Computed values

Q: What does DD-r2SCANH+SOC give for BiBr5IInRb2 (P1) (on the lattice of K2InBiIBr5)?
A: The computed Eg (direct) is 0.753 eV.

Task: estimate the r2SCAN+rVV10 result for Al8As3N5 (I-4m2).
Answer: mean density of states in a window of roughly ±0.4 eV centred on EF 0.146 states/eV per atom

Q: What does HISS+SOC give for GaLaSe2 (P21) (at 2 GPa)?
A: The V/N is 24.2 Å³/atom.

Q: What does HSE12 give for 2H-Se2W?
A: The computed energy band gap is 1.66 eV.
In the lab, Se2W (P63/mmc) shows a band gap of 1.2 eV (2H).

Task: estimate the DFT (r2SCAN) result for SrCaBr4 (Cmmm) (on the lattice of SrCaCl4) (remark: without LO-TO splitting).
Answer: highest-frequency Γ mode without LO–TO splitting 275 cm^-1

Q: What does DFT (PBEsol) give for Ag2BaO2 (I41/amd)?
A: The V/N is 18.0 Å³/atom.

Q: What does DFT (PBEsol) give for As4HgSn2Zn (I-4)?
A: The V/N is 26.5 Å³/atom.

Q: What does optPBE-vdW give for As2Nb (C2/m) (+1% biaxial strain in the (001) plane)?
A: The energy relative to the unstrained structure is 2.835 meV per atom and the average of the two in-plane principal stresses (tension taken as positive) is 2.475 GPa.

Task: estimate the hybrid DFT (HSE06) result for Pd4Ru2Sc3Zr3 (I4/mmm).
Answer: E_form -0.89 eV/atom

Task: estimate the revM06 result for Ge2Si3Sn (I-4m2) (-1.2% uniaxial strain along [001]).
Answer: computed Eg (direct) 1.893 eV

Q: What does SCAN+rVV10 give for AlInS2 (P-1) (remark: doubtful: it includes the strain energy of another functional's geometry)?
A: The E_form is -1.00 eV/atom.

Q: What does DFT (r2SCAN) give for InGa3Al4P8 (R3m)?
A: The E_form is -0.60 eV/atom.

Task: estimate the DFT (PBEsol) result for CdHgTe4Zn2 (Cm) (+1% uniaxial strain along [100]).
Answer: energy relative to the unstrained structure 0.587 meV per atom and uniaxial stress (tension positive) 0.609 GPa

Task: estimate the G0W0+BSE result for Be4O7S (F-43m).
Answer: Eb (lowest direct exciton) 0.539 eV and BSE refractive index at 589 nm 1.722

Q: What does DFT (r2SCAN) give for CMgSbSc2 (P4/mmm)?
A: The mean density of states in a window of roughly ±0.2 eV centred on EF is 0.371 states/eV per atom, the intraband plasma frequency ωp (isotropic average) is 3.436 eV, the Drude plasma frequency for light polarized in the basal plane is 3.259 eV, the ωp ∥ c is 3.764 eV, the mean ρ0 × λ over crystal directions is 20.08 10⁻¹⁶ Ω m² and the ρ0λ within the basal plane is 21.19 10⁻¹⁶ Ω m².

Task: estimate the PET-MAD-S 1.6 (machine-learned potential) result for FPtSr (R-3m) (remark: without LO-TO splitting).
Answer: highest-frequency Γ mode without LO–TO splitting 290 cm^-1